formula, symmetry, case, measured, method, remark, result
Zn5S3Se2, R3m, "substitutional gallium on the zinc site (site 4 of 5), 6.67% Ga-doped", -, r2SCAN, -, a-axis length 3.890 Å; c-axis length 48.28 Å; mean dopant–neighbour distance over the 4 closest atoms 2.522 Å; relative variation of the volume per atom 1.421 %
Ni3TeO6, R3, -, "a = 5.103, c = 13.755 Å (diffraction)", PBEsol, not the ground state, a-axis length 5.088 Å; c-axis length 13.67 Å
WO3, Cmcm, "V substituting for W, 1 in 8", -, PBE, -, a-axis length 5.487 Å; lattice constant b 5.520 Å; c-axis length 7.524 Å; mean dopant–neighbour distance over the 6 closest atoms 1.926 Å; relative variation of the volume per atom -0.941 %
Pt3Ag2, C2/m, -, -, r2SCAN, -, a-axis length 8.747 Å; lattice constant b 4.001 Å; c-axis length 6.227 Å; lattice angle β of the conventional cell 132.7 deg
RbSn2AsBr2, P-6m2, "substitutional tellurium on the bromine site, 1 of 8 replaced", -, r2SCAN, -, a-axis length 4.232 Å; c-axis length 12.57 Å; mean dopant–neighbour distance over the 6 closest atoms 3.367 Å; relative variation of the volume per atom 0.326 %
InGaSe2, P3m1, -, -, PBE+D3(BJ), -, a-axis length 3.896 Å; c-axis length 16.28 Å
phenacite-type Ge3N4, -, "substitutional oxygen on the nitrogen site (site 1 of 2), 1 of 24 replaced", -, PBEsol, -, a-axis length 8.093 Å; c-axis length 3.100 Å; mean dopant–neighbour distance over the 3 closest atoms 1.922 Å; relative variation of the volume per atom 1.394 %
SiGe, Imm2, -, -, PBEsol, -, a-axis length 3.922 Å; lattice constant b 3.924 Å; c-axis length 27.62 Å
SrSnF4, R-3m, "substitutional hydrogen on the fluorine site (next to 3 Sn and 1 Sr), 1 of 16 replaced", -, PBEsol, -, a-axis length 4.069 Å; c-axis length 20.11 Å; mean dopant–neighbour distance over the 4 closest atoms 2.445 Å; relative variation of the volume per atom -0.116 %
Na2FeCdAs2, P-4m2, -, -, PBEsol, -, a-axis length 4.144 Å; c-axis length 7.211 Å; ρ 4.883 g cm⁻³; mean distance to the closest neighbouring atom 2.766 Å; avg. distance from Cd to its 8 NNs 2.778 Å
Mg2GeO4, Imma, -, -, PBEsol, -, a-axis length 5.827 Å; lattice constant b 11.78 Å; c-axis length 8.396 Å
GaAlN2, Cm, -, -, PBEsol, -, a-axis length 16.34 Å; lattice constant b 3.146 Å; c-axis length 5.094 Å
FeSe, P4/nmm, "substitutional antimony on the selenium site, 12.5% Sb-doped", -, rev-vdW-DF2, doubtful, a-axis length 3.629 Å; c-axis length 5.652 Å; mean dopant–neighbour distance over the 4 closest atoms 2.511 Å; relative variation of the volume per atom 2.477 %
BiSb3SeTe5, Cm, "I substituting for Te (site 1 of 5), 1 in 15", -, PBE+D3(BJ), -, a-axis length 7.536 Å; lattice constant b 4.284 Å; c-axis length 19.62 Å; mean dopant–neighbour distance over the 3 closest atoms 3.197 Å; relative variation of the volume per atom 1.104 %
Li2SiO3, Cmc21, -, "a = 9.394, b = 5.404, c = 4.649 Å (298 K, diffraction, on the paper's own axes)", r2SCAN, -, a-axis length 9.352 Å; lattice constant b 5.364 Å; c-axis length 4.664 Å
Ga2AlBSb4, R3m, -, -, PBEsol, -, a-axis length 4.176 Å; c-axis length 41.36 Å
SnSb2Se2Te2, R3m, -, -, rev-vdW-DF2, -, a-axis length 4.231 Å; c-axis length 40.69 Å; ρ 6.123 g cm⁻³; mean distance to the closest neighbouring atom 2.948 Å; average spacing between adjacent layers 13.56 Å
In4TeSeS2, P3m1, "substitutional bismuth on the tellurium site, 1 of 4 replaced", -, PBE+D3(BJ), -, a-axis length 4.000 Å; c-axis length 16.77 Å; mean dopant–neighbour distance over the 3 closest atoms 2.924 Å; relative variation of the volume per atom -0.341 %
Hf2SSe2Te, P3m1, "substitutional chlorine on the sulfur site, 25% Cl-doped", -, r²SCAN+D3(BJ), -, a-axis length 3.752 Å; c-axis length 12.60 Å; mean dopant–neighbour distance over the 3 closest atoms 2.694 Å; relative variation of the volume per atom -0.181 %
Ba2ScTaO6, Amm2, -, -, PBE, -, a-axis length 8.391 Å; lattice constant b 5.878 Å; c-axis length 5.890 Å
SnO, -, 2D sheet, -, PBE, -, a-axis length 3.850 Å; separation of the outermost nuclei along the surface normal 2.359 Å
Hf2Ti3CN4, R-3m, "substitutional tungsten on the titanium site (site 2 of 2), 1 of 12 replaced", -, r2SCAN, -, a-axis length 3.113 Å; c-axis length 37.70 Å; mean dopant–neighbour distance over the 6 closest atoms 2.180 Å; relative variation of the volume per atom 0.150 %
L12 Ni3Ga, -, -, a = 3.585 Å (AuCu3 type), PBEsol, -, a-axis length 3.529 Å; ρ 9.287 g cm⁻³; mean distance to the closest neighbouring atom 2.495 Å; minimum distance between any two atoms 2.495 Å
TaSnS4, -, 2D sheet, -, r2SCAN, -, a-axis length 3.546 Å; lattice constant b 6.481 Å; mean distance to the closest neighbouring atom 2.490 Å; separation of the outermost nuclei along the surface normal 2.849 Å; avg. distance from S to its 3 NNs 2.541 Å